Computed values

DFT (PBEsol) run on LiAuH2 (R-3m), (11-20) surface, 7.8 Å film finished: E_vac − E_VBM = 4.61 eV
hybrid DFT (HSE06) run on Bi₂Sb₂S₃Se₃, neutral missing selenium atom (next to 3 Bi and 2 Sb) in a sheet, 30-atom cell finished: E_vac − E_VBM = 5.32 eV
DFT (r2SCAN) run on CdZn4SeTe4 (R3m), (11-20) surface, 8.6 Å film finished: E_vac − E_VBM = 5.57 eV
r²SCAN+rVV10 run on zirconium disulfide (P2₁/m), (1 0 0) slab, 19.2 Å film finished: E_vac − E_VBM = 6.29 eV [measured: ZrS2 (P-3m1): ionisation energy = 6.9 eV (single crystal, (001) face, photoemission threshold)]
r²SCAN+D3(BJ) run on ZnCd₄S₄Se (Imm2), (0 1 0) slab, 4.1 Å film finished: E_vac − E_VBM = 6.00 eV
DFT (PBEsol) run on LiNaTe (Pnma), (0 1 0) slab, 9.1 Å film finished: E_vac − E_VBM = 4.58 eV
DFT (r2SCAN) run on TlO4Br (Pnma), (001) surface, 3.8 Å film finished: E_vac − E_VBM = 7.84 eV
vdW-DF2 run on NaF₃ (R3̄m), (112̄0) slab, 3.7 Å film finished: E_vac − E_VBM = 8.82 eV